Fe3PtPdNi7 (space group Fmmm) by DFT-PBEsol -> lattice parameter a 7.157 Å, unit-cell edge length b 7.191 Å, c 21.40 Å, crystal density 10.61 g/cm³, mean nearest-neighbour distance 2.497 Å
triclinic C18H10Cl2 (space group P-1), 1 GPa by rVV10 (remark: doubtful: the cell isn't fully relaxed) -> direction-averaged hole mass mh (harmonic mean) 2.702 m0
orthorhombic TaCr2B4 (space group Immm) by r2SCAN-L (remark: doubtful: it includes the strain energy of another functional's geometry) -> formation enthalpy -0.48 eV atom⁻¹
rhombohedral LuCuO2 (space group R-3m) by DFT-PBEsol -> lowest optical-branch frequency at the BZ center (negative for an imaginary mode) 109.9 cm^-1
tetragonal YAu5Al2 (space group I4/mmm) by PET-OMat-S (machine-learned potential) -> elastic stiffness coefficient c11 117.4 GPa, elastic stiffness coefficient c12 99.94 GPa, elastic stiffness coefficient c13 96.02 GPa, elastic stiffness coefficient c33 121.5 GPa, elastic stiffness coefficient c44 -27.34 GPa
monoclinic Cs2Ba2STe2 (space group C2/m) by DFT-HSE06 -> calculated Eg (direct) 2.834 eV, direction-averaged hole mass mh (harmonic mean) 0.586 m0
triclinic SrAsP2 (space group P-1) by DFT-r2SCAN -> direction-averaged hole mass mh (harmonic mean) 0.474 m0, Voigt–Reuss–Hill shear modulus 27.70 GPa, VRH Young's modulus 69.76 GPa, Hill-averaged Poisson ratio 0.259, vL (polycrystal) 4.659 km/s
Sr2ZrPd3Sb4 (space group P-4m2) by AM05 -> mean atomic volume 23.9 Å^3/atom
triclinic Zn2HgS3 (space group P1) by DFT-HSE06 -> mean atomic volume 19.8 Å^3/atom
CsMnI3 (space group Pm-3m) by DFT-HSE06 -> maximum spin magnetic moment on a single atom 4.527 Bohr magnetons; vs observed: CsMnI3 (P63/mmc): ordered moment = 3.7 μB (for Mn, at a low temperature, by neutron scattering)
rhombohedral Zr2GaB (space group R-3m), -1% biaxial strain parallel to (11-20) by SevenNet-l3i5 (machine-learned potential) -> mean atomic volume 17.8 Å^3/atom
rhombohedral Sn5S2Se2Te (space group R3m), -0.8% biaxial strain parallel to (10-10) by GW (G0W0 from r2SCAN) (remark: doubtful: the cells may differ in a second way, such as a distortion that only some of them made, so their differences needn't come from the stated change) -> calculated electronic band gap 0.21 eV
orthorhombic Nb2WMoSe8 (space group Pmm2), +0.75% axial strain in the [100] direction by r2SCAN+D3(BJ) -> maximum distance from Nb to its first-shell neighbors 2.582 Å, average lateral strain -0.147 %
monoclinic Fe2Co7Pd3 (space group Cm) by HSE12s -> magnetic moment 1.85 μB/atom
CoCrRhSe4 (space group Cm), spins parallel by AM05 -> magnetic moment 0.36 μB/atom
orthorhombic TiNbRh6In4 (space group Fmmm) by DFT-PBEsol (remark: doubtful: it relaxed to a cell whose proportions differ from the given one's by over 8%) -> electronic density of states near the Fermi level (within about 0.4 eV) 0.686 states/eV per atom